{"formula": "MgPb3SnS5", "sg": "R3m", "case": "-3.6% uniaxial strain along [0001]", "xc": "HSE06", "theoretical minimum direct band gap [eV]": 0.607, "strain energy [meV atom⁻¹]": 6.589, "uniaxial normal stress (compression negative) [GPa]": -2.321}
{"formula": "trigonal Sc₂GaN₃", "sg": "#164", "case": "-0.5% biaxial strain in the (0001) plane", "xc": "HSE06", "theoretical minimum direct band gap [eV]": 3.139}
{"formula": "tetragonal BiTaO₄", "sg": "#141", "case": "on the lattice of BiVO4", "xc": "PBEsol", "theoretical minimum direct band gap [eV]": 3.051, "experiment": "unstrained BiTaO4 (P-1): band gap 2.77 eV (powder, UV-visible diffuse reflectance)"}
{"formula": "tetragonal Ag₂ZnCl₄", "sg": "#121", "xc": "LDA", "theoretical minimum direct band gap [eV]": 2.046}
{"formula": "monoclinic HgMoO₄", "sg": "#15", "case": "+1.2% biaxial strain in the (100) plane", "xc": "HSE06", "theoretical minimum direct band gap [eV]": 3.892}
{"formula": "rhombohedral In₂Al₃P₄Sb", "sg": "#160", "xc": "DD-r2SCANH+SOC", "theoretical minimum direct band gap [eV]": 1.325}
{"formula": "tetragonal MgAu₂Se₄", "sg": "#88", "xc": "r2SCAN50", "theoretical minimum direct band gap [eV]": 2.470}
{"formula": "cubic Ba₂GaNbO₆", "sg": "#225", "case": "+3% biaxial strain in the (111) plane", "xc": "LDA", "theoretical minimum direct band gap [eV]": 3.012}
{"formula": "trigonal MgCd₂S₃", "sg": "#164", "case": "-1.5% biaxial strain in the (0001) plane, other dimensions held", "xc": "HSE06", "theoretical minimum direct band gap [eV]": 2.542}
{"formula": "monoclinic CsZnAs", "sg": "#12", "case": "at 4 GPa", "xc": "HSE06", "theoretical minimum direct band gap [eV]": 1.816}
{"formula": "CsK2P", "sg": "Fm-3m", "case": "on the lattice of RbK2P", "xc": "HSEsol", "theoretical minimum direct band gap [eV]": 2.106}
{"formula": "rhombohedral CsK₂BiF₆", "sg": "#146", "case": "at 6 GPa", "xc": "GW (G0W0 from r2SCAN)", "theoretical minimum direct band gap [eV]": 7.794}
{"formula": "rhombohedral SnSb₂Te₄", "sg": "#166", "case": "+2.4% biaxial strain in the (0001) plane, other dimensions held", "xc": "r2SCAN", "theoretical minimum direct band gap [eV]": 0.479}
{"formula": "rhombohedral Sr₂AsBr", "sg": "#166", "case": "+3.6% biaxial strain in the (0001) plane", "xc": "TPSS", "theoretical minimum direct band gap [eV]": 1.504}
{"formula": "r-BN", "xc": "HSE06", "theoretical minimum direct band gap [eV]": 6.103, "experiment": "BN (hexagonal (h-BN), P63/mmc): smallest direct gap 6.4 eV (film, 300 K, photocurrent spectroscopy)"}
{"formula": "rhombohedral CsLaS₂", "sg": "#166", "case": "on the lattice of CsErS2", "xc": "HSE06", "theoretical minimum direct band gap [eV]": 3.138}
{"formula": "orthorhombic GaAl₅P₆", "sg": "#25", "xc": "HSE06", "theoretical minimum direct band gap [eV]": 2.297}
{"formula": "tetragonal Sr₃Al₂O₆", "sg": "#139", "xc": "mTASK", "theoretical minimum direct band gap [eV]": 4.344, "experiment": "Sr3Al2O6 (Pa-3): band gap 6.3 eV"}
{"formula": "rhombohedral Cd₄HgTe₅", "sg": "#160", "xc": "PBEsol", "theoretical minimum direct band gap [eV]": 0.199, "experiment": "Cd4HgTe5 (alloy, F-43m): band gap 1.05 eV (300 K, optical transmission)"}
{"formula": "ilmenite CdSnO₃", "sg": "#148", "case": "+1.5% uniaxial strain along [11-20]", "xc": "evGW0@r2SCAN", "theoretical minimum direct band gap [eV]": 2.704, "experiment": "unstrained CdSnO3 (ilmenite, R-3): band gap 3.07 eV"}
{"formula": "monoclinic Tl₃TeBr", "sg": "#12", "case": "-1.5% biaxial strain in the (100) plane", "xc": "HSE06", "theoretical minimum direct band gap [eV]": 1.391, "strain energy [meV atom⁻¹]": 1.132, "mean in-plane stress σ_∥ (positive = tensile) [GPa]": -0.328}
{"formula": "rhombohedral In₂O₃", "case": "-1.5% biaxial strain in the (11-20) plane", "xc": "DD-RSH-CAM+SOC", "theoretical minimum direct band gap [eV]": 3.880, "experiment": "unstrained In2O3 (cubic bixbyite, Ia-3): band gap 2.7 eV (single crystal, photoemission)"}
{"formula": "hexagonal AgCuCo₂O₄", "sg": "#187", "xc": "HSE06", "theoretical minimum direct band gap [eV]": 3.101}
{"formula": "trigonal InGa₅As₆", "sg": "#156", "xc": "revPBE0", "theoretical minimum direct band gap [eV]": 1.454}